DFT results

[PBEsol] monoclinic Ca2 Mn1 O8 Ti2 (C2/m, monoclinic) (remark: without LO-TO splitting): ω_max(Γ) = 674 cm-1
[LDA] rhombohedral In1 N2 Sc1 (R-3m, rhombohedral) (remark: without LO-TO splitting): ω_max(Γ) = 594 cm-1
[PET-OMat-S (machine-learned potential)] tetragonal Ba2 In1 Nb1 O6 (P4/mmm, tetragonal) (remark: without LO-TO splitting): ω_max(Γ) = 694 cm-1
[GFN1-xTB (tight binding)] cubic Cd1 Ga4 Mg1 O8 (F-43m, cubic) (remark: without LO-TO splitting): ω_max(Γ) = 542 cm-1
[PBE] rhombohedral BaTiO3 (R3m, rhombohedral), +1% biaxial strain in the (0001) plane (remark: without LO-TO splitting): ω_max(Γ) = 541 cm-1; vs experiment: unstrained BaTiO3 (R3m): highest zone-centre phonon = 522 cm⁻¹ (single crystal, Raman scattering)
[PET-OMAD-S+D3(BJ) (machine-learned potential)] wurtzite InP (P6_3mc, hexagonal), -2% biaxial strain in the (0001) plane (remark: without LO-TO splitting): ω_max(Γ) = 344 cm-1; vs experiment: InP (F-43m): highest zone-centre phonon = 304 cm⁻¹ (at room temperature, by Raman scattering, on a single crystal)
[LDA] orthorhombic As1 B1 In4 P4 (Imm2, orthorhombic) (remark: without LO-TO splitting): ω_max(Γ) = 512 cm-1
[PBEsol] cubic Bi1 Hf1 Li1 O6 Sr1 (F-43m, cubic) (remark: without LO-TO splitting): ω_max(Γ) = 831 cm-1
[PET-MAD-S 1.6 (machine-learned potential)] A15 Nb3Ir (remark: without LO-TO splitting): ω_max(Γ) = 275 cm-1
[PET-OMat-S (machine-learned potential)] orthorhombic Nb1 Sb2 Ta1 (Imm2, orthorhombic) (remark: without LO-TO splitting): ω_max(Γ) = 235 cm-1
[MACE-MPA-0 (machine-learned potential)] orthorhombic Cd1 Te6 Zn5 (C222, orthorhombic) (remark: without LO-TO splitting): ω_max(Γ) = 176 cm-1
[LDA] rhombohedral As1 Br1 Zn2 (R3m, rhombohedral), +0.75% shear strain between [0001] and [1-100] (remark: without LO-TO splitting): ω_max(Γ) = 269 cm-1
[PET-OMat-S (machine-learned potential)] ZrSn3S8 (R-3m) (remark: without LO-TO splitting): ω_max(Γ) = 311 cm-1
[SevenNet-0 (machine-learned potential)] monoclinic C1 O4 Sn1 (P2, monoclinic) (remark: without LO-TO splitting): ω_max(Γ) = 1348 cm-1
[PBEsol] tetragonal C5 Si4 Zr1 (I-4, tetragonal) (remark: without LO-TO splitting): ω_max(Γ) = 798 cm-1
[PBE+D3(BJ)] ZrCl4 (P2/c), +2.4% uniaxial strain along [100] (remark: without LO-TO splitting): ω_max(Γ) = 396 cm-1